Simulation summary

formula & symmetry & functional & V/N [Å^3/atom] & experimental value \\
\hline
ZrBi & Cmcm & r2SCAN & 25.4 & volume = 24.80 Å³/atom (293 K, diffraction) \\